Simulation summary

Q: What does DSH give for manganese tungstate (space group Cmcm) (remark: not the ground state)?
A: The calculated largest gap near E$_F$ is 5.807 eV, the calculated energy of the lowest unoccupied state relative to the highest occupied state is 5.807 eV and the maximum local spin moment is 4.475 μB.
Experiment gives MnWO4 (wolframite, monoclinic P2/c) an ordered moment of 4.5 μB (for Mn, 9 K, neutron diffraction).

Q: What does HSE06 give for a free-standing 2D crystal of HMnCl$_3$?
A: The calculated largest gap near E$_F$ is 4.703 eV, the calculated energy of the lowest unoccupied state relative to the highest occupied state is 4.703 eV and the maximum local spin moment is 4.579 μB.

Q: What does HSE06 give for a neutral H interstitial in In4GaAlAs6 (space group Pm) (24-atom cell)?
A: The calculated largest gap near E$_F$ is 0.425 eV and the calculated energy of the lowest unoccupied state relative to the highest occupied state is 0.000 eV.

Task: estimate the HSE06+D3(BJ) result for a neutral At interstitial (At$_\text{i}$) in AlSeAt (space group C2/m) (36-atom cell) (remark: doubtful).
Answer: calculated largest gap near E$_F$ 0.863 eV and calculated energy of the lowest unoccupied state relative to the highest occupied state 0.863 eV

Q: What does sX-LDA give for a sheet of In2TeS?
A: The calculated largest gap near E$_F$ is 1.274 eV and the calculated energy of the lowest unoccupied state relative to the highest occupied state is 1.274 eV.

Task: estimate the HSE06 result for a S dopant on an O site (SO) in Rb$_2$PdO$_2$ (space group Immm) (1 in 14).
Answer: calculated largest gap near E$_F$ 2.957 eV and calculated energy of the lowest unoccupied state relative to the highest occupied state 2.957 eV

Task: estimate the HSE06 result for a Si dopant on an In site (SiIn) (site 3 of 3) in In$_6$GaP$_7$ (space group Imm2) (1 in 12).
Answer: calculated largest gap near E$_F$ 1.375 eV and calculated energy of the lowest unoccupied state relative to the highest occupied state 0.000 eV

Task: estimate the DD-r2SCANH result for rhombohedral barium titanate (space group R3m).
Answer: calculated largest gap near E$_F$ 4.046 eV and calculated energy of the lowest unoccupied state relative to the highest occupied state 4.046 eV
In experiments on BaTiO3 (tetragonal, P4mm), the band gap is 3.3 eV.

Task: estimate the OFR2 result for a Se dopant on a Te site (SeTe) in NaAu$_3$TiTe$_4$ (space group P$\bar{4}$3m) (1 in 16).
Answer: calculated largest gap near E$_F$ 0.667 eV and calculated energy of the lowest unoccupied state relative to the highest occupied state 0.667 eV

Task: estimate the HISS result for an As dopant on a Te site (AsTe) in Ag$_2$In$_2$S$_3$Te (space group C2) (20% As) (remark: doubtful).
Answer: calculated largest gap near E$_F$ 1.032 eV and calculated energy of the lowest unoccupied state relative to the highest occupied state 1.032 eV

Task: estimate the HISS result for Ag2CdSnSe4 (space group I-42m).
Answer: calculated largest gap near E$_F$ 1.230 eV and calculated energy of the lowest unoccupied state relative to the highest occupied state 1.230 eV

Task: estimate the HSE06 result for an Ag dopant on a Zn site (AgZn) (6-fold site) in ordered inverse spinel zinc orthotitanate (1 in 8).
Answer: calculated largest gap near E$_F$ 1.434 eV, calculated energy of the lowest unoccupied state relative to the highest occupied state 1.434 eV, net spin magnetic moment per cell 1 μB and maximum local spin moment 0.506 μB
Measurements on undoped Zn2TiO4 (cubic inverse spinel, Fd-3m) find an optical gap of 3.56 eV (direct Tauc plot, phase assigned within multiphase powder, diffuse reflectance Tauc plot).

Task: estimate the HSE06 result for P substituting for O (4-fold site) in YAlO3 (space group Pnma) (8.33% P).
Answer: calculated largest gap near E$_F$ 4.043 eV and calculated energy of the lowest unoccupied state relative to the highest occupied state 0.000 eV

Q: What does HSE12s give for Ba$_3$Sr$_4$O$_7$ (space group Immm)?
A: The calculated largest gap near E$_F$ is 4.033 eV and the calculated energy of the lowest unoccupied state relative to the highest occupied state is 4.033 eV.

Task: estimate the LDA result for a neutral vacant O site (VO) in Ba$_2$LuBiO$_6$ (space group Fm$\bar{3}$m) (30-atom cell).
Answer: calculated largest gap near E$_F$ 1.297 eV and calculated energy of the lowest unoccupied state relative to the highest occupied state 1.297 eV

Q: What does TASK give for indium sulfide (space group R$\bar{3}$c)?
A: The calculated largest gap near E$_F$ is 1.848 eV and the calculated energy of the lowest unoccupied state relative to the highest occupied state is 1.848 eV.
Measurements on In2S3 (I41/amd) find a band gap of 2.1 eV.

Q: What does HSE12s give for a free-standing 2D crystal of indium monosulfide?
A: The calculated largest gap near E$_F$ is 2.596 eV and the calculated energy of the lowest unoccupied state relative to the highest occupied state is 2.596 eV.

Task: estimate the HISS result for Al substituting for In (site 5 of 5) in In5Ga3TeSe7 (space group P3m1) (1 in 15).
Answer: calculated largest gap near E$_F$ 0.905 eV and calculated energy of the lowest unoccupied state relative to the highest occupied state 0.905 eV

Task: estimate the DD-r2SCANH result for Sr3V2O8 (space group R-3m).
Answer: calculated largest gap near E$_F$ 6.632 eV and calculated energy of the lowest unoccupied state relative to the highest occupied state 6.632 eV
When it is measured, the optical gap is 3.85 eV (rhombohedral, fundamental absorption boundary, optical absorption).

Task: estimate the PBEsol+D3 result for 4H-zinc sulfide.
Answer: calculated largest gap near E$_F$ 2.037 eV and calculated energy of the lowest unoccupied state relative to the highest occupied state 2.037 eV
Experiment gives ZnS (P63mc) a band gap of 3.85 eV (4H).

Task: estimate the HSE06 result for a S dopant on a Te site (STe) (next to 1 La, 3 Na and 2 Sb) in Na$_2$LaSbTe$_4$ (space group P2/m) (1 in 16).
Answer: calculated largest gap near E$_F$ 1.329 eV and calculated energy of the lowest unoccupied state relative to the highest occupied state 1.329 eV

Task: estimate the HSE06 result for a Mo dopant on a Ti site (MoTi) in LiNbO3-type magnesium titanate (space group R3c) (1 in 8).
Answer: calculated largest gap near E$_F$ 2.427 eV, calculated energy of the lowest unoccupied state relative to the highest occupied state 1.711 eV, net spin magnetic moment per cell 2 μB and maximum local spin moment 1.628 μB
In the lab, undoped MgTiO3 (geikielite, R-3) shows a band gap of 3.7 eV.

Task: estimate the HSE06 result for neutral antisite Si on the Sn sublattice (SiSn) in CdSnSiO$_5$ (space group C2/c) (48-atom cell).
Answer: calculated largest gap near E$_F$ 3.912 eV and calculated energy of the lowest unoccupied state relative to the highest occupied state 3.912 eV

Task: estimate the DD-RSH-CAM result for a neutral Ge vacancy in Na2MnGeO4 (space group Pc) (32-atom cell).
Answer: calculated largest gap near E$_F$ 5.444 eV, calculated energy of the lowest unoccupied state relative to the highest occupied state 5.444 eV, net spin magnetic moment per cell 16 μB and maximum local spin moment 3.599 μB